Volume: calculated and measured

Na5TbMo4O16 (I41/a)
- calculated, r2SCAN: 14.16 Å³/atom
- lab: 14.33 Å³/atom (diffraction)

C10H4Cl6N2 (C2/c)
- calculated, r²SCAN+rVV10: 14.31 Å³/atom
- lab: 14.72 Å³/atom (100 K, diffraction)

PrRh2Ge2 (I4/mmm)
- calculated, PBE: 18.6 Å³/atom
- calculated, r2SCAN: 18.28 Å³/atom
- lab: 17.95 Å³/atom (diffraction)

AuSe (C2/m)
- calculated, r²SCAN+D4: 26.6 Å³/atom
- lab: 23.11 Å³/atom (diffraction)

Si6O7Cl10 (P21/m)
- calculated, r²SCAN+rVV10: 20.98 Å³/atom
- lab: 22.41 Å³/atom (203 K, diffraction)

spinel CdIn2S4
- calculated, LDA: 22.27 Å³/atom
- calculated, B3LYP: 24.23 Å³/atom
- calculated, r2SCAN: 23.24 Å³/atom
- calculated, PBE: 23.87 Å³/atom
- calculated, RPBE: 24.68 Å³/atom
- calculated, rev-vdW-DF2: 23.37 Å³/atom
- calculated, PBE0: 23.12 Å³/atom
- calculated, LAK: 24.03 Å³/atom
- lab: 22.48 Å³/atom (diffraction)

Li3NbO4 (I-43m)
- calculated, PBEsol: 9.184 Å³/atom
- calculated, r²SCAN+SOC: 9.249 Å³/atom
- calculated, r2SCAN: 9.25 Å³/atom
- calculated, LDA: 8.896 Å³/atom
- calculated, HSE06: 9.223 Å³/atom
- calculated, PET-OMAD-S (machine-learned potential): 9.198 Å³/atom
- calculated, SevenNet-0 (machine-learned potential): 9.698 Å³/atom
- calculated, PBE0: 9.22 Å³/atom
- lab: 9.30 Å³/atom (295 K, diffraction)

α-quartz SiO2 (P3121)
- calculated, AM05: 12.33 Å³/atom
- calculated, LAK: 12.54 Å³/atom
- calculated, PBE+D3(BJ): 12.31 Å³/atom
- calculated, PBEsol: 12.9 Å³/atom
- calculated, r2SCAN: 12.63 Å³/atom
- calculated, LDA: 11.48 Å³/atom
- calculated, rigid-ion Morse (force field): 12.68 Å³/atom
- calculated, SevenNet-l3i5+D3(BJ) (machine-learned potential): 12.62 Å³/atom
- lab: 12.56 Å³/atom (diffraction)
- lab: 12.58 Å³/atom (298 K, diffraction)